r2SCAN+rVV10 predicts that PbCa<sub>2</sub>I<sub>6</sub> (R-3, No. 148) has a calculated band gap of 3.84 eV.
r2SCAN predicts that hexagonal ε-NbN has a volume of 10.9 Å³/atom. In the lab, NbN (Fm-3m) shows a volume of 10.50 Å³/atom (diffraction).
r2SCAN+rVV10 gives BeBrF (C2/c, No. 15) a density of 2.93 g/cm³ and a cohesive energy of 4.39 eV/atom.
r2SCAN predicts that Zn<sub>2</sub>B<sub>2</sub>O<sub>5</sub> (P-1, No. 2) has a net magnetic moment of 0.00 μB/atom.